crystal  symmetry  experimental value  theory  remark  elastic stiffness coefficient c33 [GPa]  elastic stiffness coefficient c44 [GPa]  elastic stiffness coefficient c66 [GPa]
Mo  Im-3m  C44 109 GPa (bcc, single crystal)  BLYP  -  416  82.1  82.1
ZnWO4  P2/c  -  optB86b-vdW  -  281  66.5  27.2
EuO  Fm-3m  C44 54.2 GPa (single crystal, 78 K, ultrasonic velocities)  DFT-PBE  -  196  55.8  55.8
L12 FeNi3  Pm-3m, cubic  C44 123 GPa (rectangular parallelepiped resonance)  optB86b-vdW  -  297  137  137
C15 ZrMo2  Fd-3m  -  PBE+D3  -  270  68.0  68.0
rutile-type MnF2  -  C33 169.1 GPa (single crystal, 200 K, ultrasonic velocity), C44 30.9 GPa (295 K, average of earlier room-temperature measurements), C66 74.42 GPa (single crystal, 200 K, ultrasonic velocity)  rVV10  -  156  24.8  65.5
RbTi2(PO4)3  R-3c  -  optB88-vdW  -  225  80.9  48.7
triclinic CuWO4  -  -  revPBE  it relaxed far from the starting structure  137  53.7  52.4